SevenNet-l3i5 (machine-learned potential) predicts that O8 Ti3 V1 (C2/m) has a bulk elastic modulus of 217 GPa.
PET-OMAD-S (machine-learned potential) gives Al1 As1 C1 W1 (P3m1) a bulk elastic modulus of 146 GPa.
PET-MAD-S 1.6 (machine-learned potential) gives NiSi2 (Fm-3m) a bulk elastic modulus of 167 GPa.
SevenNet-0 (machine-learned potential) predicts that F5 O1 Pb2 (C2/m) has a bulk elastic modulus of 36 GPa.
PBE gives La1 Li1 O6 Ti1 Zr1 (P2/m) a bulk elastic modulus of 155 GPa.
MACE-MPA-0 (machine-learned potential) gives Si5CGe4 (Imm2) a bulk elastic modulus of 71 GPa.
EAM (force field) gives Ta1 W1 (Cmmm) a bulk elastic modulus of 248 GPa.
MACE-MPA-0+D3(BJ) (machine-learned potential) gives CuSbPBr (P3m1) a bulk elastic modulus of 49 GPa.
MACE-MPA-0+D3(BJ) (machine-learned potential) predicts that Bi1 Cl3 I3 Sb1 (P3) has a bulk elastic modulus of 7 GPa.
SevenNet-l3i5 (machine-learned potential) predicts that TiVC2 (Fd-3m) has a bulk elastic modulus of 263 GPa.
PET-OMAD-S (machine-learned potential) predicts that SnC (Fm-3m) has a bulk elastic modulus of 153 GPa.
PBE predicts that Al1 N2 Sc1 (R$\bar{3}$m) has a bulk elastic modulus of 218 GPa.
SevenNet-l3i5 (machine-learned potential) gives C1 N5 Nb2 Zr4 (Pm) a bulk elastic modulus of 246 GPa.
PBEsol gives Al2 Lu1 O6 Y1 (P4/mmm) a bulk elastic modulus of 219 GPa.
PET-OMat-S (machine-learned potential) gives TaHf5C4Si2 (P-3m1) a bulk elastic modulus of 189 GPa.
SevenNet-l3i5 (machine-learned potential) gives Sr2AlBiO6 (P4/mmm) a bulk elastic modulus of 125 GPa.
revPBE+D3(BJ) predicts that LiIn (Pm-3m) has a bulk elastic modulus of 39 GPa. Experimentally, it has a bulk modulus of 46 GPa (β-brass type, high-pressure phase, zero-pressure value from compression data).
PBE gives α-tin (Fd$\bar{3}$m) a bulk elastic modulus of 36 GPa. When it is measured, the bulk modulus is 42.6 GPa (α (diamond cubic)).
PBE predicts that Al1 N4 Sc1 Y2 (P$\bar{4}$2m) has a bulk elastic modulus of 130 GPa.
AM05 gives Sb2O3 (P-3m1) (remark: doubtful: the cell is unstable against strain in DFT) a bulk elastic modulus of 128 GPa. In the lab, Sb2O3 (Pccn) shows a bulk modulus of 27 GPa (powder, high-pressure X-ray diffraction).
PET-OMat-S (machine-learned potential) gives alpha-titanium a bulk elastic modulus of 108 GPa. Experimentally, Ti (P63/mmc) has a bulk modulus of 108 GPa (polycrystal, 293 K).
PBEsol gives In4 P1 Sb3 (P$\bar{4}$3m) a bulk elastic modulus of 47 GPa.
GFN1-xTB (tight binding) predicts that Ge1 Si1 (P6$_3$mc) (initial space group P63mc) has a bulk elastic modulus of 77 GPa.
PET-OMAD-S (machine-learned potential) predicts that Cd1 Pt2 (Fd$\bar{3}$m) has a bulk elastic modulus of 183 GPa.